{"formula": "Pr2MoC2", "sg": "P4_2/mnm, tetragonal", "xc": "DFT-r2SCAN", "atomic volume [A^3/atom]": 18, "expt.": "volume = 17.44 Å³/atom (diffraction)"}
{"formula": "KFe2F7", "sg": "I4/mmm, tetragonal", "xc": "DFT-r2SCAN", "atomic volume [A^3/atom]": 12}
{"formula": "MnU2O6", "sg": "Immm, orthorhombic", "xc": "DFT-PBEsol", "atomic volume [A^3/atom]": 12}
{"formula": "Pa2As3", "sg": "P4/nmm, tetragonal", "xc": "DFT-r2SCAN", "atomic volume [A^3/atom]": 23}